Computed values

Q: What does LDA give for manganese dibromide [R-3m] (remark: not the ground state)?
A: The C44 is 6.70 GPa, the highest spin moment of any atom is 4.551 μB and the Poisson's ratio νH in the Hill approximation is 0.303.
Experiment gives MnBr2 (CdI2 type, P-3m1) an ordered moment of 5 μB (for Mn).

Task: estimate the MACE-MPA-0 (machine-learned potential) result for Mg2O6SnTi [R3].
Answer: B0 153 GPa

Task: estimate the MACE-MPA-0 (machine-learned potential) result for ordered RuGe0.25Si0.75 [R3] (+1.5% uniaxial strain along [0001]).
Answer: average volume per atom 13.7 Å³ per atom

Q: What does r²SCAN give for MnN2Na4S [P4/mmm] (at 4.5 GPa)?
A: The lattice parameter a is 3.669 angstrom, the c-axis length is 8.382 angstrom, the D_calc is 3.046 g/cm3, the average nearest-neighbor distance ⟨dNN⟩ is 2.221 angstrom, the min. Na–1NN distance is 2.351 angstrom and the longest Na bond length in the first coordination shell is 2.422 angstrom.

Q: What does PBE give for ordered AgInTe0.5Se1.5 [Fmm2]?
A: The formation enthalpy is -0.38 eV/atom.

Q: What does PBE give for ordered SnS0.8Se0.2 [Immm] (+1% biaxial strain in the (001) plane)?
A: The average volume per atom is 25.9 Å³ per atom.

Task: estimate the PBEsol result for wurtzite ZnTe [P63mc].
Answer: lowest zone-center optical phonon frequency (negative if imaginary) 43.31 cm-1

Q: What does PBE+SOC give for SiGe [P63/mmc]?
A: The N(E) within ~0.2 eV of EF is 0.367 states/eV per atom, the avg. Fermi velocity vF is 11.35 10⁵ m/s and the total-energy difference E − E_Imm2 is 320.8 meV atom⁻¹.

Q: What does PBE give for CuFe2Ni [Cm]?
A: The N(E) within ~0.2 eV of EF is 0.771 states/eV per atom, the avg. Fermi velocity vF is 3.217 10⁵ m/s, the spin polarization around the Fermi energy is -34.22 % and the highest spin moment of any atom is 2.403 μB.

Q: What does CHGNet 0.3.0+D3(BJ) (machine-learned potential) give for CdI2-type hafnium diselenide (-1.5% biaxial strain in the (0001) plane)?
A: The average volume per atom is 23.5 Å³ per atom.

Q: What does HSE06@PBE give for iodine(V) oxide [P2_1/c] (+1.5% biaxial strain in the (010) plane)?
A: The calculated energy band gap is 4.05 eV.

Q: What does SevenNet-0 (machine-learned potential) give for NbZrCrN3 [I4mm] (remark: not the ground state)?
A: The formation enthalpy is -0.99 eV/atom.

Task: estimate the r²SCAN result for zinc-blende AlP [F-43m] (+3.6% uniaxial strain along [110], other dimensions held).
Answer: direction-averaged hole mass mh (harmonic mean) 0.358 mₑ, energy difference ΔE with respect to the unstrained lattice 13.35 meV atom⁻¹ and uniaxial stress (+ tensile, − compressive) 5.626 GPa

Q: What does r²SCAN give for TaTiSi2 [R-3m] (remark: doubtful: it includes the strain energy of another functional's geometry)?
A: The formation enthalpy is -0.28 eV/atom.

Task: estimate the PBEsol result for HfO8TaZr2 [P-4m2] (-3% biaxial strain in the (100) plane).
Answer: c-axis length 9.892 angstrom, D_calc 8.904 g/cm3, average nearest-neighbor distance ⟨dNN⟩ 2.080 angstrom, min. Zr–1NN distance 2.070 angstrom, longest Zr bond length in the first coordination shell 2.303 angstrom and strain component in the direction normal to (100) 2.329 %

Task: estimate the LDA result for CoPdNi [P3m1].
Answer: magnetization M 0.91 μB/atom

Q: What does PBEsol give for CuO8ScW2 [P2] (remark: doubtful)?
A: The me* is 2.35 mₑ.

Q: What does PBE+D3(BJ) give for trigonal Se [P3221]?
A: The calculated minimum vertical band gap is 0.498 eV.
Measurements on it find a smallest direct gap of 1.95 eV (at an unstated temperature).

Task: estimate the PBEsol result for As2CaGaLi [P3m1] (-3.6% biaxial strain in the (0001) plane).
Answer: average volume per atom 19.7 Å³ per atom

Task: estimate the LDA (VWN) result for ordered Zr0.5Ti0.5N [R-3m] (on the lattice of ZrMoN2).
Answer: N(E) within ~0.2 eV of EF 0.413 states/eV per atom and avg. Fermi velocity vF 6.314 10⁵ m/s

Q: What does MACE-MPA-0 (machine-learned potential) give for ordered Ta0.5Nb0.5P [Imm2] (-0.5% uniaxial strain along [010]) (remark: without LO-TO splitting)?
A: The highest optical phonon frequency at Γ is 311 cm-1.

Q: What does PBEsol give for CNTaTi [P4/mmm]?
A: The average volume per atom is 10.2 Å³ per atom.

Q: What does PET-OMAD-S (machine-learned potential) give for a sheet of BrGe2P (-2% biaxial strain in its plane)?
A: The energy difference ΔE with respect to the unstrained lattice is 4.883 meV atom⁻¹ and the mean normal membrane stress (tension positive) is -1.963 N/m.

Q: What does HSE06 give for BiNaSeTe [P3m1]?
A: The calculated energy band gap is 1.20 eV.